According to a learned potential, which relaxed it where DFT didn't, IrLaSb (space group I4_1md) has a MLIP-relaxed volume of 24.60 Å³ per atom, a formation energy E_f from a purely MLIP-based relaxation of -0.890 eV/atom and an energy above hull after MLIP-only relaxation of 76 meV/atom.
According to r2SCAN, Bi2LiNbO6 (space group R3) has a volume per atom of 13.4 Å³ per atom.
At the r2SCAN+rVV10, from the Fermi surface level, Ge3KNa2Ni (space group Cmcm) shows a direction-averaged plasma frequency of 2.65 eV.
According to a fit to the RPA's screening (on r2SCAN's bands), Ba2BiNbO6 (space group R-3) has a range-separation parameter of the model dielectric function of 1.35 Å⁻¹.
According to r2SCAN, AcBe2Si2 (space group I4/mmm) has a volume per atom of 17.2 Å³ per atom.
At the r2SCAN level, F6Na2Th (space group P321) shows an ion-clamped dielectric constant of 2.31.
According to r2SCAN, B2BeO5Sn (space group P2_1/c) has a formation enthalpy of -2.38 eV/atom.
At the r2SCAN+rVV10 level, Ba2PoO4 (space group I4/mmm) shows a theoretical minimum direct band gap of 0.51 eV.
According to r2SCAN, PSnSr (space group P4/nmm) has an α²F-weighted log-average phonon energy from r2SCAN of 8.7 meV, a r2SCAN London penetration depth λL in the clean limit of 60 nm, a ξ0 (clean limit, r2SCAN) of 515 nm, a r2SCAN superconducting gap anisotropy on the Fermi surface of 64 % and a r2SCAN-calculated λ × mean-squared phonon energy of 85 meV².
According to r2SCAN, CeNOsP (space group P4/nmm) has a smallest principal value of the phonon-limited resistivity tensor at 300 K of 19.01 μΩ cm, a maximum-to-minimum directional resistivity ratio of 148.24, a ρph(77 K) from Ziman's formula with r2SCAN of 4.59 μΩ cm, a temperature coefficient of the phonon-limited resistivity at 300 K in r2SCAN of 0.37 % per K, a Drude relaxation time at 300 K (r2SCAN) of 24.1 fs and an unscreened plasma frequency ωp from the r²SCAN functional of 2.67 eV.
At the r2SCAN+rVV10 level, Cs2F4Pd (space group P4/mmm) shows a mass density of 4.49 g cm⁻³, a ΔE vs. competing phases of -2 meV/atom and a cohesive energy of 3.77 eV/atom.
At the HSE06 level, As2Cs2Ga2O7 (space group Imm2) shows a theoretical band gap of 4.93 eV.
According to r2SCAN+rVV10, TiP-type zirconium monoarsenide (space group P6_3/mmc) has an integrated solar absorptance A_sol of an optically flat surface of 46 %, a −ε′/ε″ (633 nm) of 0.17 and a reflectance (633 nm) of 54 %.
According to r2SCAN, Al2Cu3Y (space group Cmmm) has a maximum zone-center phonon frequency without the nonanalytic correction of 433 cm⁻¹, a frequency of the lowest-lying optical mode of 105 cm⁻¹ and a vibrational frequency of yttrium moving in phase with its own copies of 146 cm⁻¹.
At the HSE06 with spin-orbit coupling level, Hg2PbS2Se (space group P1) shows a uniaxial spin fraction at the CB edge (HSE06) of 99 %, a CB-edge spin splitting Δc from HSE06 of 158 meV, an Eg (HSE06+SOC) of 1.65 eV, a spin splitting at the top of the valence band with the HSE06 hybrid functional of 59 meV, a Rashba spin-orbit coupling parameter at the bottom of the conduction band in HSE06 of 1.49 eV Å and an overall uniaxial spin fraction at the conduction band minimum in HSE06 of 98 %.
According to the Wannier-Mott model (on r2SCAN's masses and permittivity), Li2HgGeTe4 (space group I-4) has an a_exc (Wannier-Mott) of 24.4 Å and a Wannier-Mott exciton binding energy of 0.039 eV.
At the r2SCAN level, Tc2WZr (space group Fm-3m) shows a formation enthalpy of -0.31 eV/atom.
According to r2SCAN+rVV10, AgBaSe3Y (space group Cmcm) has an electron DOS mass of 0.74 mₑ, an electron effective mass in the lightest direction of 0.40 mₑ, a m*e along the heaviest axis of 1.10 mₑ, an energy separation to the next conduction band at the CBM of 0.55 eV, a density of states effective mass of holes mdh of 0.71 mₑ and a hole effective mass in the lightest direction of 0.38 mₑ.
Experimentally, CuCrS2 (R3m) has a volume of 16.35 Å³/atom (300 K, diffraction). According to r2SCAN+rVV10, copper chromium disulfide (CuCrS2) (space group R3m) has a volume per atom of 16.1 Å³ per atom.
According to HSE06, BrHgSSc (space group Pmmn) has a theoretical band gap of 0.00 eV.
According to anisotropic Eliashberg theory in r2SCAN, InO6Sb2 (space group P-31m) has a superconducting transition temperature from anisotropic Eliashberg theory with the r2SCAN functional of 25.4 K.
At the r2SCAN+rVV10 level, Mg2AlC (space group P-3m1) shows a maximum plasma frequency over all directions of 5.47 eV and a largest minus smallest principal plasma frequency of 2.50 eV.
At the r2SCAN level, Tm2Zn17 (space group R-3m) shows a mass density of 8.32 g cm⁻³, a ΔE vs. competing phases of -26 meV/atom and a Fermi-level density of states of 0.21 per eV per atom.
At the a calculation of masses (PBEsol's bands fitted to HSE06's, with spin-orbit coupling) level, cinnabar (mercuric sulfide) (carriers: electrons) shows a HSE06 minimum direct CB1–CB2 splitting near the CBM of 1.75 eV.
At the a learned potential, Reuss's bound at 300 K, on a structure that the potential relaxed and DFT didn't level, B2C2La (space group P4/mbm) shows a Reuss-averaged bulk modulus BR at 300 K (ML potential) of 154.5 GPa.
According to r2SCAN+rVV10, CsInTe2 (space group I4/mcm) has a mass density of 5.38 g cm⁻³, a ΔE vs. competing phases of -72 meV/atom and a cohesive energy of 3.03 eV/atom.
According to r2SCAN, LiNiSb (space group P-43m) has a mass density of 6.06 g cm⁻³, a cohesive energy of 3.33 eV/atom and a Fermi-level density of states of 0.521 per eV per atom.
At the r2SCAN+rVV10 level, B2K3Nb3O12 (space group P-62m) shows a theoretical band gap of 2.57 eV.
At the r2SCAN level, K2O4ScY (space group P2/m) shows a formation enthalpy of -3.00 eV/atom.
At the Boltzmann equation in r2SCAN level, As3Mg4NaO12 (space group I-42d) (temperature: 300) shows a r2SCAN direction-averaged lattice thermal conductivity κL at 300 K of 5.89 W m⁻¹ K⁻¹, a lattice thermal conductivity along the least conductive direction at 300 K (BTE, r2SCAN) of 4.57 W m⁻¹ K⁻¹, a r2SCAN Boltzmann-transport lattice thermal conductivity anisotropy (highest/lowest direction) at 300 K of 1.43, a mean relative spectral width of the phonon modes at 300 K from Boltzmann transport theory at the r²SCAN level of 1.5 % and a relative coherence contribution to the lattice thermal conductivity at 300 K (BTE, r2SCAN) of 12 %.
At the r2SCAN+rVV10 level, yellow thallous iodide shows a highest hole effective mass in any crystal direction of 1.97 mₑ, an energy separation to the next band at the valence band maximum of 0.31 eV, a minimum energy separation to the next conduction band for states near the CBM of 0.31 eV and a closest approach in energy of the top valence band to the next lower band around the VBM of 0.00 eV.
According to HSE06, thallium hexafluoroaluminate (Tl3AlF6) (space group Fm-3m) has a volume per atom of 18.1 Å³ per atom.